Calculated properties

Ba2TiRuO6 in P4/mmm, +1.5% biaxial strain in the (100) plane / PBE / near-Fermi-level density of states (DOS, window half-width ≈ 0.2 eV): 0.382 states/eV per atom / electron spin polarization in an energy window around E_F: 16.98 % / ΔE vs. the undeformed cell: 4.423 meV per atom / average in-plane stress (tensile positive): 3.704 GPa
cubic WC, ε_biax = -0.5% in the (110) plane / PBE / near-Fermi-level density of states (DOS, window half-width ≈ 0.2 eV): 0.522 states/eV per atom / ΔE vs. the undeformed cell: 0.994 meV per atom / average in-plane stress (tensile positive): -3.213 GPa
Pd5CaSe in P4/mmm / PBE / near-Fermi-level density of states (DOS, window half-width ≈ 0.2 eV): 0.361 states/eV per atom
orthorhombic TaMo in Cmmm, no. 65, ε_biax = +1.6% in the (001) plane / PBEsol / near-Fermi-level density of states (DOS, window half-width ≈ 0.2 eV): 0.686 states/eV per atom / average Fermi velocity: 6.865 10⁵ m/s / ΔE vs. the undeformed cell: 8.298 meV per atom / average in-plane stress (tensile positive): 4.895 GPa
rhombohedral HgSiSb2 in R3m, no. 160, at 1.5 GPa / PBE / near-Fermi-level density of states (DOS, window half-width ≈ 0.2 eV): 0.353 states/eV per atom
ScAs in P63/mmc, started as wurtzite / WC / near-Fermi-level density of states (DOS, window half-width ≈ 0.2 eV): 0.072 states/eV per atom
orthorhombic La2Co3 in Cmce, no. 64, uniaxially strained by +3% along [100] / r2SCAN / near-Fermi-level density of states (DOS, window half-width ≈ 0.2 eV): 0.826 states/eV per atom / electron spin polarization in an energy window around E_F: -17.02 % / largest atomic spin magnetic moment: 1.665 μB; vs lab value: unstrained La2Co3 (Cmce): ordered moment = 0.35 μB (powder, for Co, neutron diffraction)
tetragonal YBi2Pb in P4/mmm, no. 123 / BLYP (remark: doubtful: it relaxed to a cell whose proportions differ from the given one's by over 8%) / near-Fermi-level density of states (DOS, window half-width ≈ 0.2 eV): 0.633 states/eV per atom / average Fermi velocity: 5.963 10⁵ m/s
NbWMo2S5Se3, 2D sheet, both in-plane lattice constants changed by -1% / GFN1-xTB (tight binding) / near-Fermi-level density of states (DOS, window half-width ≈ 0.2 eV): 0.587 states/eV per atom / ΔE vs. the undeformed cell: 1.897 meV per atom / average in-plane stress σ_2D (+ tensile, − compressive): -0.975 N/m
TaVC2 in P63mc, at 5 GPa / PBEsol / near-Fermi-level density of states (DOS, window half-width ≈ 0.2 eV): 0.593 states/eV per atom
Zr2TiWSi4 in Pmm2 / r2SCAN / near-Fermi-level density of states (DOS, window half-width ≈ 0.2 eV): 0.397 states/eV per atom
LaFe2Si2 in I4/mmm / PBE / near-Fermi-level density of states (DOS, window half-width ≈ 0.2 eV): 0.688 states/eV per atom / ħω_p (directional average): 3.377 eV / bare in-plane plasma frequency ω_p,ab: 2.674 eV / unscreened plasma frequency along c: 4.461 eV / direction-averaged ρλ: 15.46 10⁻¹⁶ Ω m² / ρλ perpendicular to the c-axis: 23.95 10⁻¹⁶ Ω m²